Within optB86b-vdW, palladium cobalt oxide delafossite is found to have a lattice parameter a of 2.834 Å and a c lattice constant of 17.782 Å. In experiments on it, a = 2.83, c = 17.745 Å (3R delafossite, powder X-ray diffraction).
Within optB88-vdW, foordite tin niobate is found to have a lattice parameter a of 17.243 Å, a unit-cell edge length b of 4.913 Å, a c lattice constant of 5.614 Å and a β of 91.29 deg. In the lab, SnNb2O6 (C2/c) shows a = 17.12 Å (film, 20 nm, X-ray diffraction, on the paper's own axes).
alpha-copper(I) gallium oxide was studied in B3LYP, where its highest zone-centre mode frequency (LO/TO splitting included) equals 740 cm^-1.
rubidium metaborate (R-3c) was studied in RPBE, where its lattice parameter a equals 13.545 Å and its c lattice constant equals 8.454 Å. Measurements on it find a = 13.157, c = 7.743 Å (293 K, diffraction).
Within AM05, caesium triborate (P212121) is found to have a lattice parameter a of 5.967 Å, a unit-cell edge length b of 8.468 Å and a c lattice constant of 10.113 Å. As measured, it has a = 6.213, b = 8.521, c = 9.17 Å (diffraction, on the paper's own axes).
Within HSE06+D3, alpha-chromium sesquioxide is found to have an aggregate shear modulus of 128 GPa, an isotropic Young's modulus of 327 GPa, an isotropic Poisson's ratio of 0.281, a C11 of 394 GPa, a C12 of 165 GPa and a C13 of 185 GPa. Experimentally, Cr2O3 (R-3c) has a shear modulus of 129 GPa, a Young's modulus of 283 GPa (bulk oxide), a Poisson's ratio of 0.266 (isotropic average of measured elastic constants), a C11 of 374 GPa (eskolaite, 298 K), a C12 of 148 GPa (single crystal) and a C13 of 175 GPa (single crystal).
Within r2SCANh, Ba2GdInTe5 (Cmc21) is found to have a calculated energy band gap of 1.60 eV.
Within r2SCAN+D4, strontium dinitrate (Pa-3) is found to have an ε(0) of 5.5. Measurements on Sr(NO3)2 (Pa-3) find a static permittivity of 5.33 (292 K, at 200 kHz).
Sr2Si5N8 (Pmn21) was studied in GGA-PBE, where its lattice parameter a equals 5.747 Å, its unit-cell edge length b equals 6.877 Å and its c lattice constant equals 9.403 Å.
Within GGA-PBE, caesium hydroxide (Cmc21) is found to have a unit-cell edge length b of 11.758 Å and a c lattice constant of 4.551 Å.
GdPt2 (Fd-3m) was studied in revPBE, where its spin magnetic moment μ_S on the gadolinium atom equals 6.95 μB.
cadmium thioindate (Fd-3m) was studied in revPBE, where its E_f equals -0.56 eV atom⁻¹.
Within PBE+D3, B2 HfCo is found to have a lattice parameter a of 3.134 Å. Measurements on it find a = 3.164 Å (diffraction).
413 MAX phase AlTi4N3 was studied in r2SCAN meta-GGA (remark: the same as without the splitting, since it is a metal in r²SCAN), where its highest zone-centre mode frequency (LO/TO splitting included) equals 613 cm^-1.
Within r2SCAN meta-GGA, skutterudite cobalt triarsenide is found to have a bulk modulus of 126 GPa. Experiment gives it a bulk modulus of 101 GPa (skutterudite).
RhAs3 (Im-3) was studied in HSE06+D3, where its C33 equals 284 GPa, its C44 equals 87.9 GPa and its C66 equals 87.9 GPa.
monoclinic Li2ZrO3 (C2/c) was studied in B3LYP, where its E_f equals -3.02 eV atom⁻¹. Measurements on Li2ZrO3 (C2/c) find a formation enthalpy of -1760.2 kJ/mol (298.15 K).
defect chalcopyrite cadmium indium telluride was studied in r2SCAN meta-GGA, where its cell volume per atom equals 36.4 Å³ per atom. When it is measured, the volume is 34.10 Å³/atom (diffraction).
potassium metaborate (R-3c) was studied in GGA-PBE, where its E_f equals -2.30 eV atom⁻¹. Experiment gives it a formation enthalpy of -982 kJ/mol (trigonal).
zircon gadolinium orthovanadate was studied in B3LYP, where its calculated energy band gap equals 4.82 eV.
Within r2SCAN meta-GGA, NiSO4·H2O (C2/c) is found to have a C33 of 101 GPa, a C44 of 36.6 GPa and a C66 of 25.6 GPa.
Within GGA-PBEsol, orthoferrite samarium ferrite is found to have an E_f of -2.44 eV atom⁻¹. When it is measured, the formation enthalpy is -1367 kJ/mol (compiled experimental thermochemistry).
tetraberyllium boride (P4/nmm) was studied in optB86b-vdW, where its cell volume per atom equals 7.8 Å³ per atom. Experimentally, it has a volume of 8.00 Å³/atom (diffraction).
hcp elemental terbium was studied in LAK, where its aggregate shear modulus equals 28.5 GPa, its isotropic Young's modulus equals 69.6 GPa, its isotropic Poisson's ratio equals 0.220, its C11 equals 82.3 GPa, its C12 equals 26.6 GPa and its C13 equals 18.7 GPa. Experimentally, it has a shear modulus of 22.1 GPa (α, close-packed hexagonal, 300 K), a Young's modulus of 57.2 GPa (polycrystal, 298 K), a Poisson's ratio of 0.261, a C11 of 69.2 GPa (single crystal), a C12 of 24.32 GPa (single crystal, 295 K, ultrasonic pulse superposition) and a C13 of 22.99 GPa (single crystal, 295 K, ultrasonic pulse superposition).
Within rev-vdW-DF2, cadmium metasilicate (P21/c) is found to have a calculated energy band gap of 2.62 eV. In the lab, CdSiO3 (P21/c) shows a band gap of 5.1 eV (powder, 10 K, synchrotron UV-VUV luminescence excitation edge).
theta-Fe4Al13 (C2/m) was studied in vdW-DF-cx, where its lattice parameter a equals 15.354 Å, its unit-cell edge length b equals 7.986 Å, its c lattice constant equals 12.369 Å and its β equals 107.68 deg. As measured, it has a = 15.495, b = 8.084, c = 12.491 Å (monoclinic, powder XRD, on the paper's own axes).
cubic tricopper nitride was studied in B3LYP, where its highest zone-centre mode frequency (LO/TO splitting included) equals 633 cm^-1 and its long-wavelength LO phonon frequency ω_LO equals 633 cm^-1.
scandium(III) fluoride (Pm-3m) was studied in PBE0 (remark: of the electrons alone, at long wavelengths), where its real part of the refractive index equals 1.42 and its birefringence equals 0.000. In the lab, it shows a refractive index of 1.401 (at 589 nm, only one index listed).
anti-CdI2-type ditantalum carbide was studied in SCAN, where its lattice parameter a equals 3.095 Å and its c lattice constant equals 4.911 Å. Experiment gives it a = 3.103, c = 4.938 Å (experimental value quoted from Bowman).
rock-salt barium monosulfide was studied in PBE0, where its bulk modulus equals 44 GPa. Experimentally, it has a bulk modulus of 55.1 GPa (diamond-anvil powder XRD).
Within PBE+D3, Reuss's bound, as under hydrostatic pressure, reedmergnerite (NaSi3BO8) is found to have a bulk modulus of 68 GPa. In the lab, it shows a bulk modulus of 69 GPa (reedmergnerite, single crystal, high-pressure X-ray diffraction).
LB4 (I41cd) was studied in GGA-PBE, where its C33 equals 39.7 GPa, its C44 equals 53.5 GPa and its C66 equals 54.3 GPa. Measurements on it find a C33 of 55.4 GPa (tetragonal), a C44 of 57.3 GPa (tetragonal) and a C66 of 47.5 GPa (single crystal, 298 K).